Within GGA-PBEsol, Hf2Zr2S7Se (P3m1) is found to have a calculated band gap of 0.39 eV. Within GGA-PBEsol, Li₅SbO₅ (#12) (in the Li₅BiO₅ lattice) is found to have an average electron effective mass of 0.52 m_e. Within HSE, AgAlHBr₃ (#1) (remark: doubtful) is found to have a hole effective mass (harmonic mean over directions) of 2.033 m_e. Within TASK, Al₇P₆Sb (#8) is found to have a hole effective mass (harmonic mean over directions) of 0.366 m_e. the Mn-Fe-Co compound Mn₃Fe₂Co₂ (#160) (+1% biaxial strain parallel to (0001)) was studied in r²SCAN, where its lattice parameter a equals 2.449 Å, its c-axis lattice parameter equals 41.59 Å, its mass density equals 9.092 g/cm³, its mean NN distance equals 2.400 Å, its minimum distance from Fe to its nearest neighbors equals 2.376 Å and its longest Fe bond length in the first coordination shell equals 2.484 Å. the Mg-Cd-Hf-Pt compound Mg₃CdHf₄Pt₆ (#6) was studied in HSE, where its calculated band gap equals 0.00 eV. Fe₄Co₂SiGe (#115) (strained +6.75% in shear between [001] and [100]) was studied in optPBE-vdW, where its net magnetic moment μ equals 1.24 μB/atom. Within r²SCAN, TaMoAsP (#44) is found to have a lattice parameter a of 3.310 Å, a b of 3.374 Å, a c-axis lattice parameter of 11.40 Å, a mass density of 9.987 g/cm³ and a mean NN distance of 2.506 Å. Within PET-OMat-S (machine-learned potential), uranium cobalt sulfide (U₂CoS₅) (#15) (biaxially strained by +4.5% in the (001) plane, cell otherwise fixed) is found to have a strain energy of 32.37 meV atom⁻¹ and an average in-plane normal stress (+ tensile, − compressive) of 5.366 GPa. PSeCl (#11) (in the AsSeCl lattice) was studied in vdW-DF2, where its median energy of optical transitions equals 3.232 eV. Within LAK, palladium germanide (PdGe) (#63) is found to have a volume per atom of 18.0 Å^3/atom. As measured, PdGe (Pnma) has a volume of 15.75 Å³/atom (diffraction). Within HSE, Sb₄Te₄Se₃S (#1) ([010] axis strained by -3%, remaining dimensions unchanged) is found to have a calculated band gap of 0.00 eV.